First-principles data

rock-salt scandium arsenide by PBEsol → volume 20 Å3/atom; vs expt.: volume = 20.39 Å³/atom (diffraction)
ordered Ru₃Ge₀.₅Sn₀.₅ in R-3m by PBEsol → density of states within about 0.2 eV of the Fermi energy 1.133 states/eV per atom, spin polarization P close to the Fermi level 1.44 %, highest spin magnetic moment among all atomic sites 0.679 μB
In₅N₂Sb₂As in C2 by PBEsol → volume 24 Å3/atom
GaTaC₂ in P3m1, cell parameters taken from GaVC₂ by revPBE → density of states within about 0.4 eV of the Fermi energy 0.295 states/eV per atom